InGa2Bi3 (No. 156), (10-10) biaxial strain, ε = +1.5%; PET-OMAD-S (machine-learned potential); average volume per atom 34.3 Å³/atom
ZrTi3O8 (No. 12), (001) biaxial strain, ε = +2%; PET-MAD-S 1.6 (machine-learned potential); average volume per atom 11.2 Å³/atom
TaTiSi2 (No. 65), cell parameters taken from ZrTiSi2; DFT (PBEsol) (remark: doubtful); mean carrier speed at the Fermi energy 4.106 10⁵ m/s
MnSb (P63/mmc), started as wurtzite; DFT (r2SCAN); D(E) averaged from about 0.4 eV below to about 0.4 eV above EF 0.286 states/eV per atom; near-EF spin polarization 46.07 %; maximum site-projected spin moment 3.992 μ_B [lab value: ordered moment 3.3 μB (NiAs type, powder, for Mn, 293 K, magnetic form factor extrapolated to zero scattering vector, neutron diffraction)]
GeBiSbTe4 (No. 119); DFT (r2SCAN) (remark: doubtful: it includes the strain energy of another functional's geometry); formation energy -0.02 eV per atom
Sc2AlN3 (No. 146), cell parameters taken from Ga2AlN3; DFT (PBEsol); mean nearest-neighbour distance 1.880 Å; mean distance d_avg of the 4 nearest atoms from the Sc site 1.982 Å
W6Ag (No. 69), (100) biaxial strain, ε = -1.6%; PET-OMAD-S (machine-learned potential); average volume per atom 15.6 Å³/atom
tetragonal GeO2, (001) biaxial strain, ε = +1%; HSE06@PBE; calculated E_gap 2.88 eV [lab value: unstrained GeO2 (rutile, P42/mnm): band gap 4.68 eV]
Ir2P (No. 225); DFT (r2SCAN); D(E) averaged from about 0.2 eV below to about 0.2 eV above EF 0.266 states/eV per atom; mean carrier speed at the Fermi energy 11.04 10⁵ m/s
face-centered cubic Pt; DFT (PBEsol); average volume per atom 15.0 Å³/atom [lab value: volume 15.09 Å³/atom (diffraction)]
Zn2SeS (No. 156), under uniaxial strain of -1% in the [11-20] direction; DFT (PBEsol); lowest ω_opt(Γ) (< 0 if imaginary) 44.51 cm^-1; mean electronic dielectric constant ε∞ 6.637; directionally averaged long-wavelength refractive index 2.576
GeBi2Te4 (No. 166), (0001) biaxial strain, ε = +2%; DFT (LDA); CBM effective mass 0.12 m_0
Bi-IV (Cmce), -1.5% biaxial strain in the (100) plane; DFT (PBEsol); D(E) averaged from about 0.2 eV below to about 0.2 eV above EF 0.539 states/eV per atom; mean in-plane stress (negative in compression) -1.295 GPa
AgAl3 (No. 123), (001) biaxial strain, ε = -2%; DFT (PBEsol) (remark: doubtful); D(E) averaged from about 0.2 eV below to about 0.2 eV above EF 0.343 states/eV per atom; mean carrier speed at the Fermi energy 9.874 10⁵ m/s; ΔE vs. the undeformed cell 7.950 meV per atom
BaReO3 (No. 221), (111) biaxial strain, ε = +1.5%; DFT (r2SCAN); D(E) averaged from about 0.2 eV below to about 0.2 eV above EF 0.613 states/eV per atom
KSn2Cl5 (No. 140), 2 GPa; DFT (r2SCAN) (remark: without LO-TO splitting); ω_max(Γ) 251 cm^-1
Ti4CrN5 (No. 166); DFT (PBE); average volume per atom 9.4 Å³/atom
AlGaV2Se8 (No. 5), (001) biaxial strain, ε = +1.5%; DFT (PBEsol) (remark: doubtful: the gap is so narrow that the bands may be crossed or inverted); calculated E_gap 0.12 eV
Y2Sc3InSb6 (No. 8); DFT (PBE); average volume per atom 27.9 Å³/atom
Mn3PtNi2Sb3 (No. 156); SevenNet-0 (machine-learned potential); bulk elastic modulus 104 GPa
CsAu3PCl (No. 156); DFT (PBE) (remark: without LO-TO splitting); ω_max(Γ) 362 cm^-1
hexagonal BN, under uniaxial strain of +1.2% in the [11-20] direction; GFN1-xTB (tight binding); ΔE vs. the undeformed cell 3.127 meV per atom; stress along the uniaxial loading direction (positive for tension) 9.046 GPa
Li2Sn2O5 (Ccc2), +1.5% uniaxial strain along [010], other dimensions held; PBE+D3(BJ); CBM effective mass 0.43 m_0
Sr4Bi3 (No. 220); LAK (remark: doubtful); D(E) averaged from about 0.4 eV below to about 0.4 eV above EF 0.552 states/eV per atom
InS, sheet; DFT (PBEsol) (remark: without LO-TO splitting); ω_max(Γ) 291 cm^-1
Na2MgSn (No. 194); DFT (PBEsol); lowest ω_opt(Γ) (< 0 if imaginary) 48.01 cm^-1
Cd3ZnSe2Te2 (Cm), -1% uniaxial strain along [001]; GLLB-SC; calculated E_gap 1.16 eV
Ga6P5As (P3m1), +2.25% shear strain between [0001] and [1-100]; PET-MAD-S 1.6 (machine-learned potential); ΔE vs. the undeformed cell 1.372 meV per atom; shearing stress 0.925 GPa
EuCdZnP2 (No. 156); DFT (r2SCAN); maximum site-projected spin moment 6.507 μ_B
CoAgAl2 (No. 123), (001)-layered antiferromagnetic order; DFT (LDA); average volume per atom 13.2 Å³/atom
CoPt2Ni (Cmmm), +1.5% biaxial strain in the (100) plane; DFT (PBE) (remark: not the ground state); D(E) averaged from about 0.4 eV below to about 0.4 eV above EF 1.525 states/eV per atom; maximum site-projected spin moment 1.908 μ_B
MgZn2Te3 (No. 156); rSCAN; average volume per atom 30.1 Å³/atom